We ran rev-vdW-DF2 on ZnAu₂SiTe₄ (space group I4̄2m, no. 121) and found that its volume is 30.5 A^3/atom. When Zr3RhCu2Al3 (space group P-62m) is calculated with HSE06, the volume is 16.8 A^3/atom. We ran HSE06 on AuMoTa (space group Cmmm, no. 65) and found that its volume is 16.7 A^3/atom. When Sn2SSe (space group I41/amd) is calculated with BEEF-vdW, the volume is 27.3 A^3/atom. We ran r2SCAN on Cs₂FrI₃Br₆ (space group C2/m, no. 12) and found that its volume is 41.2 A^3/atom. When AuPtSr₂ (space group P4/mmm, no. 123) is calculated with SCAN, the volume is 25.7 A^3/atom. When Cd₅SSeTe₃ (space group R3m, no. 160) (-0.8% uniaxial strain along [0001]) is calculated with PBEsol, the volume is 30.8 A^3/atom. Measurements on ZnSrO2 (Pnma) at ambient pressure find a volume of 13.90 Å³/atom (diffraction). We ran HSE06 on ZnSrO₂ (space group Pnma, no. 62) (at 4 GPa) and found that its volume is 13.3 A^3/atom. As measured, unstrained PbO2 (P42/mnm) has a volume of 13.88 Å³/atom (diffraction). When β-PbO2 (space group P42/mnm) (+1.5% biaxial strain in the (110) plane) is calculated with r2SCAN, the volume is 14.4 A^3/atom. When VP (P63/mmc) is measured, the volume is 13.62 Å³/atom (diffraction). We ran PET-OMAD-S (machine-learned potential) on VP (space group I4₁md, no. 109) and found that its volume is 12.9 A^3/atom. We ran PET-OMAD-S (machine-learned potential) on SiGe (space group P4₃22, no. 95) (+2.4% uniaxial strain along [001]) and found that its volume is 21.4 A^3/atom. We ran PET-OMAD-S (machine-learned potential) on AlCuAg₂ (space group Pmmm, no. 47) and found that its volume is 14.9 A^3/atom.